DFT results

Cd2WVN4 (P-6m2) was studied in r²SCAN, where its net magnetic moment equals 0.1 μB per atom.
V5Se2S2 (C2/m) was studied in PBEsol+DMFT, where its calculated band gap equals 0.0 eV.
Ti6O (P-31c) (+3.6% equibiaxial strain in (10-10)) was studied in SevenNet-0 (machine-learned potential), where its energy relative to the unstrained cell equals 18.61 meV/atom and its mean in-plane stress, positive in tension equals 5.498 GPa.
Experimentally, C14H16Cl2N2O6 (P-1) has a = 4.966, b = 7.477, c = 11.845 Å (single crystal, 180 K, single-crystal X-ray diffraction, on the paper's own axes). Within r2SCAN+D3(BJ), C14H16Cl2N2O6 (P-1) (P = 1.5 GPa) is found to have a lattice constant a of 4.847 Å, a lattice constant b of 6.802 Å, a density of 1.828 g/cm³, a mean distance to the nearest neighbour of 1.161 Å, a shortest distance from H to its first shell of neighbours of 1.018 Å and a longest distance from H to its first shell of neighbours of 1.091 Å.
Within GGA-PBEsol, Ir3Fe3Cu2 (Cmmm) (-2.4% equibiaxial strain in (001)) is found to have a lattice constant a of 6.929 Å, a lattice constant b of 7.350 Å, a lattice constant c of 3.821 Å, a density of 14.87 g/cm³, a mean distance to the nearest neighbour of 2.498 Å and a shortest distance from Cu to its first shell of neighbours of 2.525 Å.
Within DFT-LDA, AgCuCdSiTe4 (I-4) (+1.6% biaxial strain parallel to (001), zero out-of-plane strain) is found to have an energy relative to the unstrained cell of 5.296 meV/atom and a mean in-plane stress, positive in tension of 1.859 GPa.
Y3GeN (Pm-3m) was studied in HSE, where its density of states within about 0.2 eV of the Fermi level equals 0.450 states/eV per atom.
Within LDA (VWN), GdSn3 (P4/mmm) is found to have a density of states within about 0.4 eV of the Fermi level of 0.936 states/eV per atom and a largest spin moment on one atom of 6.858 μB.
Within r²SCAN, LaNi7O12 (Im-3) (P = 3 GPa) is found to have a volume of 9 Å³ per atom.
Pb2Cd4Se3Te3 (Cm) was studied in r²SCAN, where its calculated band gap equals 1.1 eV.
Fe4STe3 (P4mm) (+3% equibiaxial strain in (001)) was studied in HSE, where its calculated band gap equals 0.0 eV.
Within rVV10, Ir2PtCu (P4/mmm) is found to have an elastic Debye temperature of 321.6 K.
Hf2OCl5 (I4/mmm) was studied in GGA-PBEsol, where its volume equals 27 Å³ per atom.
Within GGA-PBEsol, RhAu5 (C2/m) is found to have a calculated band gap of 0.0 eV.
Cu4Hf2Te5S (Cm) was studied in MACE-MPA-0 (machine-learned potential), where its formation energy equals -0.6 eV per atom.
A sheet of VOCl (+1.2% biaxial strain in its plane) was studied in DFT-LDA, where its net magnetic moment equals 0.7 μB per atom.
BaSr2S3 (Immm) was studied in HSE, where its volume equals 29 Å³ per atom.
Y2Co5Sb2 (P4/mmm) was studied in PET-OMat-S (machine-learned potential), where its volume equals 17 Å³ per atom.
Fe2Co3Sn (P-3m1) was studied in MACE-MPA-0 (machine-learned potential), where its lowest optical phonon at the zone centre (negative if imaginary) equals 78.91 cm⁻¹.
Ca3Ag3SbP2 (P-6) was studied in MS2, where its formation energy equals -0.7 eV per atom.
Within r²SCAN, Co2Pt4Ni3 (C2/m) is found to have a calculated band gap of 0.0 eV.
PtNi7B4 (Cmm2) was studied in PBEsol+DMFT, where its calculated band gap equals 0.0 eV.
Within GGA-PBEsol, Ba3SrRh2O9 (P-3m1) is found to have a net magnetic moment of 0.3 μB per atom.
Within HSE, CoAl2TeO8 (Cmmm) is found to have a net magnetic moment of 0.1 μB per atom.
Within PBE+U, SrFeVF7 (C2) is found to have a lattice constant a of 10.98 Å, a lattice constant b of 10.45 Å, a lattice constant c of 5.516 Å and a β of the conventional cell of 118.3 °.
Cr3W6Mo2 (C2/m) was studied in HSE, where its volume equals 15 Å³ per atom.
C6H4BrPO2 (P1) (P = 2 GPa) was studied in rVV10, where its mean electron effective mass equals 1.27 electron masses.
TaNbInC (P-3m1) was studied in GGA-PBEsol (remark: without LO-TO splitting), where its highest zone-center phonon frequency equals 677 cm⁻¹.
Hf5Co (Cmmm) was studied in PET-OMat-S (machine-learned potential), where its shear modulus (Hill average) equals 44.11 GPa, its Young's modulus (Hill average) equals 116.8 GPa, its Poisson's ratio (Hill average) equals 0.325, its longitudinal speed of sound in a polycrystal equals 3.597 km/s, its transverse speed of sound in a polycrystal equals 1.833 km/s and its elastic Debye temperature equals 225.1 K.
PdRu8 (I4/mmm) was studied in GFN1-xTB (tight binding) (remark: without LO-TO splitting), where its highest zone-center phonon frequency equals 207 cm⁻¹.
Within HSE, TiAlO3 (R-3) (+1% equibiaxial strain in (0001)) is found to have a net magnetic moment of 0.2 μB per atom.
IrFeZn6 (Pmm2) was studied in r²SCAN (remark: not the ground state), where its density equals 9.864 g/cm³, its mean distance to the nearest neighbour equals 2.584 Å, its lattice constant a equals 4.264 Å, its lattice constant b equals 5.225 Å, its lattice constant c equals 4.839 Å and its mean distance from the Fe site to its 12 nearest neighbours equals 2.669 Å.